Computed values

tetragonal Bi2OS2 [No. 129] by HSE06@PBE -> calculated E_g^dir 1.177 eV; vs experimental value: band gap 0.99 eV (tetragonal layered, CeOBiS2 type, powder, diffuse reflectance)
O3-NaCoO2 [No. 166] by LDA (VWN) -> conduction-band effective mass 1.11 m₀
rhombohedral ordered Mg0.5Zn0.5Se [No. 160], +1.5% biaxial strain in the (0001) plane by HSE06@PBE -> calculated bandgap 2.60 eV
tetragonal YCd4SbO4 [No. 123], at 5 GPa by HSE06 hybrid DFT -> calculated E_g^dir 0.930 eV
orthorhombic Cs2MnS2 [No. 72], +2% uniaxial strain along [001] by DFT (PBEsol) -> magnetic moment 1.00 μB/atom
stannite CuZn2GaS4, +2% uniaxial strain along [001] by DFT (PBEsol) -> lattice parameter along the a axis 5.279 Å, unit-cell parameter c 10.81 Å, crystallographic density D_x 4.325 g cm⁻³, mean nearest-neighbor separation 2.290 Å, shortest center-to-vertex distance in the Ga coordination polyhedron 2.295 Å, longest Ga bond length in the first coordination shell 2.295 Å; vs experimental value: unstrained CuZn2GaS4 (I-42m): a = 5.363, c = 10.587 Å (299 K, diffraction)
K3Cd2Cl7 [I4/mmm], -2.25% biaxial strain in the (100) plane by DFT (PBE) -> conduction-band effective mass 0.44 m₀
tetragonal SrHfBi2Sb4 [No. 123], at 3 GPa by r2SCAN+rVV10 (remark: doubtful: the k-mesh, or the interpolation on it, may be too coarse) -> density of states at the Fermi energy 0.681 states/eV per atom